Simulation summary

## Ag<sub>2</sub>Ta<sub>4</sub>O<sub>11</sub> (space group R-3c)
G0W0 with spin-orbit coupling results
calculated band gap E<sub>g</sub>: 4.26 eV
experiment: band gap 3.9 eV (powder)

## Ti<sub>4</sub>C<sub>3</sub>N (space group C2/m)
r²SCAN results
calculated band gap E<sub>g</sub>: 0.00 eV

## K<sub>15</sub>In<sub>7</sub>Ir<sub>8</sub>O<sub>30</sub> (space group C2/m)
r²SCAN results
calculated band gap E<sub>g</sub>: 1.78 eV

## K<sub>3</sub>WAsSe<sub>3</sub> (space group Pnma)
HSE results
calculated band gap E<sub>g</sub>: 1.93 eV